K2Ag4Se3 (C2/m): theory against experiment

Volume
- calculated, GGA-PBE: 25.93 Å³/atom
- calculated, HSE: 25.68 Å³/atom
- calculated, r²SCAN: 25.09 Å³/atom
- calculated, r2SCAN+rVV10: 24.39 Å³/atom
- experiment: 24.69 Å³/atom (diffraction)